DFT results

YHg3 [P63/mmc], (10-10) surface | r²SCAN | work function Φ: 4.07 eV
MgAl2S4 [Pnma, orthorhombic] | time-dependent r²SCAN | position of the main maximum of −Im(1/ε) in TD-DFT: 19.3 eV
InSiS3 [P-31m] | r²SCAN+rVV10 | lattice contribution to the thermal conductivity at room temperature, maximized over direction (Boltzmann equation, r2SCAN functional): 6.88 W m⁻¹ K⁻¹
Gd3SbO7 [Cmcm, orthorhombic] | r²SCAN | ΔHf: -3.16 eV/atom
inverse perovskite Tm3InN | r²SCAN+rVV10 | incompressibility: 105 GPa
Ba3GaO5 [I4/mcm] | r²SCAN | maximum local moment m_max: 0.51 Bohr magnetons | magnetization: 0.08 T | spin polarization ratio at the Fermi energy (absolute value): 100 % | FM stabilisation energy against the most favourable competing order: 31 meV per magnetic atom
elpasolite Rb2NaCuF6, temperature: 300, mass of: Rb, mass: 39.1 | Boltzmann equation in r²SCAN+U, with Rb's mass set to 39.1 (remark: without scattering by spins) | b-axis lattice thermal conductivity κl at room temperature from Boltzmann transport theory in r2SCAN+U, with one element assigned a different mass: 2.48 W m⁻¹ K⁻¹ | phonon thermal conductivity in the c direction at room temperature from the BTE with r2SCAN+U force constants and an artificial mass for one element: 2.48 W m⁻¹ K⁻¹
NaHgIn4 [Cmmm, orthorhombic] | r²SCAN | shear modulus: 9 GPa | Young modulus: 25 GPa
BaIn2O4 [P6_3, hexagonal] | HSE | calculated lowest direct bandgap: 3.04 eV [experiment: BaIn2O4 (monoclinic, P21/c): band gap 2.8 eV (powder, diffuse reflectance)]
Ag2HgGeTe2Se2 [C2, monoclinic], start: r²SCAN, carriers: holes | G0W0@r²SCAN, with spin-orbit coupling where it matters, at 300 K | valence-band density of states mass from G₀W₀: 0.44 m0
NaCl-type LaO | r²SCAN | r2SCAN square-wire resistivity ρ (w = 8 nm, T = 300 K, any SOC correction included): 40.9 μΩ cm | τ_Drude (300 K, r2SCAN, SOC-corrected where applicable): 3.4 fs | phonon-limited resistivity at 77 K from the Ziman formula (r2SCAN, including any spin-orbit correction): 5.29 μΩ cm | unscreened free-carrier plasma energy (r2SCAN meta-GGA, any SOC correction included): 6.68 eV | r2SCAN phonon-limited temperature coefficient of resistivity α at room temperature with any correction for spin-orbit coupling: 0.365 % per K | maximum-to-minimum directional resistivity ratio from r2SCAN with any spin-orbit coupling correction: 1.00
LuScO3 [P6_3cm, hexagonal] | G0W0@r²SCAN (with r²SCAN's spin-orbit coupling added) | calculated G0W0+SOC direct band gap: 5.48 eV | calculated Eg,dir − Eg (G0W0+SOC): 0.00 eV
TlCl2 [I4_1/a, tetragonal] | HSEsol | calculated band-gap energy: 3.26 eV
Ag2CdGeTe4 [I-42m, tetragonal], (116) surface | r²SCAN (remark: perhaps lowered by a distortion) | surface energy σ: 0.34 J/m2
ThTc2Al10 [Cmcm, orthorhombic], (010) surface | r²SCAN | work function Φ: 4.38 eV
Sr3(BO3)2 [R-3c] | r²SCAN | volume: 13.5 A^3/atom [experiment: volume 13.48 Å³/atom (diffraction)]
half-Heusler NbRuSb | r²SCAN+rVV10 | calculated band-gap energy: 0.56 eV
Ta2BS [P6_3/mmc, hexagonal] | r²SCAN | ρλ figure of merit: 13.1 10⁻¹⁶ Ω m² | best-axis ρλ product: 11.4 10⁻¹⁶ Ω m² | resistivity × electron MFP, worst axis: 18.4 10⁻¹⁶ Ω m² | current spin polarization P (majority minus minority): 0.00 %
Cu2S [P43212] | r²SCAN | lattice contribution to the thermal conductivity at room temperature, maximized over direction (Boltzmann equation, r2SCAN functional): 1.19 W m⁻¹ K⁻¹
InSe2 [C2/m, monoclinic], (001) surface | r²SCAN+rVV10 | surface energy σ: 0.14 J/m2
natisite-type Li2VSiO5 | HSE06, on the structure from r²SCAN+U, of the electrons alone, at long wavelengths | birefringence magnitude: 0.044 | RI: 1.785
PrY3S6 [P2_1/m, monoclinic] | r²SCAN+rVV10 | shear modulus: 37 GPa | Young modulus: 95 GPa
Sr2F5 [Ibam, orthorhombic], (130) surface | r²SCAN | surface energy σ: 0.52 J/m2
Nd2Mn3Sb4S12 [P-1, triclinic] | r²SCAN | shear modulus: 25 GPa | Young modulus: 63 GPa
Ag3ZnIn [P2_13, cubic] | r²SCAN | energy width of the hyperbolic regime: 0.00 eV | CIELAB chroma C*ab: 0.0 | CIELAB L*: 90 | a* (+ red, − green): 0.00 | b* value: 0.0 | lowest principal plasma energy: 3.82 eV
jacobsite (MnFe2O4) | r²SCAN | volume: 10.8 A^3/atom [experiment: volume 10.96 Å³/atom (diffraction)]
BiZn2VO6 [Pnma, orthorhombic] | a fit to the RPA's screening (on r²SCAN's bands) | range-separation parameter μ: 1.35 Å⁻¹
ScV2Al4 [I4/mmm, tetragonal] | r²SCAN | a* − b*: -11.5
Hf2ZrZnN [Cmcm, orthorhombic] | r²SCAN | D_calc: 10.59 g/cm^3 | energy above the convex hull of competing phases: 3 meV/atom | cohesive energy of the solid: 5.92 eV/atom | DOS at EF: 0.68 per eV per atom
ZrSi2O6 [C2/c, monoclinic] | HSE | ΔHf: -3.12 eV/atom
CoMn2O4 [I4_1/amd, tetragonal], temperature: 300, mass of: O, mass: 55.0 | Boltzmann equation in r²SCAN+U, with O's mass set to 55 | mean relative phonon linewidth at room temperature (BTE, r2SCAN+U, one element's mass changed): 0.89 % | relative coherence contribution to the lattice thermal conductivity at room temperature (BTE, r2SCAN+U, mass of one element modified): 3.68 % | relative contribution of four-phonon processes to the scattering of heat-carrying modes at room temperature, from the r²SCAN+U Boltzmann transport equation with the atomic mass of one element modified: 7.1 % | κ-weighted median phonon MFP at room temperature with mass substitution on one element (Boltzmann transport, r2SCAN with Hubbard U): 46.5 nm
SiSe [Cmc2_1, orthorhombic] | r²SCAN+rVV10 | MFP below which phonons contribute 50% of κ_lat at room temperature (r²SCAN, BTE): 27.2 nm | proportion of heat-carrying phonon scattering due to four-phonon interactions in an r2SCAN BTE calculation at room temperature: 15.2 %